Calculated properties

Calculations on InNi2O6Sb (space group R3) with r2SCAN+rVV10 yield a largest atom-resolved magnetic moment of 1.61 μ_B, a saturation magnetization of 0.00 T and an energy by which FM order is favored over the best competing order of -36 meV per magnetic atom. In experiments on it, the ordered moment is 1.89 μB (trigonal corundum-related Ni3TeO6 type, for Ni, 1.7 K, neutron powder diffraction).
With r2SCAN, we obtain for BaCuScTe3 (space group Cmcm) (non-spin-polarized) a modulus of elasticity in shear of 23.2 GPa and an E of 58.5 GPa.
With r2SCAN, we obtain for Ge2Y (space group Cmmm) an average volume per atom of 21 Å³ per atom.
Calculations on C6HfZr5 (space group C2/m) with r2SCAN yield a heat of formation of -1.0 eV atom⁻¹.
With r2SCAN, we obtain for Ru2VIn (space group P4/mmm) a minimum anti-site pair energy of 0.81 eV.
Calculations on the (1 0 0) facet of Ba6Ga2O10 (space group I4/m) with r2SCAN yield a surface energy per unit area of 0.7 J/m2.
With r2SCAN, we obtain for Ni5Si3Th (space group Cmcm) a modulus of elasticity in shear of 64 GPa and an E of 171 GPa.
With r2SCAN, we obtain for InLu15O56Zr16 (space group C2) a net magnetization of 0.0 μ_B/atom.